DFT results

TaC in P63/mmc by LDA => volume 13 Å³/atom; vs experimental value: TaC (Fm-3m): volume 11.04 Å³/atom (diffraction)
HfTi2VO8 in Cmmm, -0.8% biaxial strain in the (010) plane by PBE (remark: doubtful: the average over energy may be far from the value at the Fermi level itself, and can even change the other way) => density of states within about 0.4 eV of the Fermi level 0.262 states/eV per atom, spin polarisation near the Fermi level 93.97 %
ordered WS1.5Se0.5 in Pmn21 by HSE06 => calculated band gap 1.4 eV
TaSi2 in I4/mmm, on the lattice of ZrSi2 by PBE => mean distance to the nearest neighbour 2.781 Å, mean distance from the Ta site to its 10 nearest neighbours 2.838 Å
NbWReS6, free-standing 2D crystal, +1.2% biaxial strain in its plane by GLLB-SC => hole mass (harmonic mean over directions) 3.010 m_e
hexagonal close-packed Zn, +0.75% biaxial strain in the (11-20) plane by PBEsol (remark: without LO-TO splitting) => highest zone-center phonon frequency 153 cm-1; vs experimental value: unstrained Zn (hcp, P63/mmc): highest zone-centre phonon 4.57 THz (80 K, Γ3+ mode)
ScInAlN3 in Imm2 by AM05 => mean electron effective mass 0.50 m_e
2H-GeC, started as wurtzite by r2SCAN => bulk modulus 190 GPa
GeGaSbTe4, sheet, +1.2% biaxial strain in its plane by PBEsol => energy relative to the unstrained cell 0.526 meV/atom, mean in-plane stress, positive in tension 1.226 N/m
Ti3VSi2Ge2 in Pmmm, at 4 GPa by PBE => lattice constant a 3.560 Å, lattice constant b 4.383 Å, lattice constant c 7.481 Å, density 5.633 g/cm³, mean distance to the nearest neighbour 2.570 Å, shortest distance from Ti to its first shell of neighbours 2.567 Å
TiRuIrAl in P4mm, at 3 GPa by PBEsol => lowest optical phonon at the zone centre (negative if imaginary) 147.6 cm⁻¹
Fe3Co in R-3m by LDA => net magnetic moment 2.1 μB/atom; vs experimental value: Fe3Co (phase not stated): saturation moment per atom 2.5 μB (approximate peak value of Fe-Co alloys near this composition)
HgBe5Te6 in Cm by HSE06@PBE => calculated smallest direct gap 2.680 eV
Sr3HfTi2O9 in Cmmm, at 2 GPa by LDA => volume 12 Å³/atom
CO2 in P42/mnm by PBEsol => formation energy 0.0 eV/atom
Ta2TiVC4 in Pmmm, -0.8% biaxial strain in the (010) plane by PBEsol => longest distance from C to its first shell of neighbours 2.178 Å, strain normal to the (010) plane 0.265 %